Compound	Space group	System	observed	Theory	Remark	Result
HfTi2SiC4	P3m1	-	-	r2SCAN+D3(BJ)-ATM	doubtful	mean electronic relative permittivity 14.27; long-wavelength refractive index (mean over directions) 3.778
arsenic selenide	R-3m	+2.4% equibiaxial strain in (0001)	unstrained As2Se3 (amorphous): optical gap 1.8 eV (approximate)	LAK	-	calculated band gap 0.54 eV
SrCaAgSb	F-43m	-	-	MACE-MPA-0 (machine-learned potential)	-	bulk modulus 33 GPa
PtPbSeTe	Amm2	-	-	HSE06	-	density of states within about 0.4 eV of the Fermi level 0.401 states/eV per atom
Ga3Al2P3Sb2	Imm2	-3% equibiaxial strain in (001)	-	HSE06	-	calculated band gap 0.61 eV
ZnTe	P6422	-	ZnTe (F-43m): volume 28.22 Å³/atom (diffraction)	BEEF-vdW	-	volume 27.4 Å³/atom
yttrium platinum antimonide	F-43m	-2.25% [111] uniaxial strain	unstrained YPtSb (F-43m): volume 23.05 Å³/atom (diffraction)	PET-OMAD-S (machine-learned potential)	-	volume 23.0 Å³/atom
Cu2HgGeSTe2Se	Cm	-	-	MS-PBEl	doubtful: it includes the strain energy of another functional's geometry	formation energy -0.13 eV/atom
Nb2VIr	Ama2	-	-	r2SCAN	-	volume 15.9 Å³/atom
Hf2ZrGa3Al6	Fmmm	-0.8% equibiaxial strain in (001)	-	PET-MAD-S 1.6 (machine-learned potential)	-	volume 17.0 Å³/atom
Ce2Co2Si3Ge3	C2	-	-	r2SCAN+rVV10	-	volume 16.7 Å³/atom
Ti2IrAl3	R-3m	-	-	r2SCAN	-	density of states within about 0.2 eV of the Fermi level 0.653 states/eV per atom
TiNbW2N4	Amm2	-	-	PBEsol	-	volume 10.0 Å³/atom
stannite Ag2CdGeSe4	I-42m	-	-	PET-OMAD-S (machine-learned potential)	without LO-TO splitting	highest zone-center phonon 259 cm-1
RbAg3TeSe	P3m1	-	-	HSE06	-	highest zone-centre vibration of the computed cell 243.6 cm⁻¹
Cs2SnSe3	Cmcm	-	-	r2SCAN	-	formation energy -1.05 eV/atom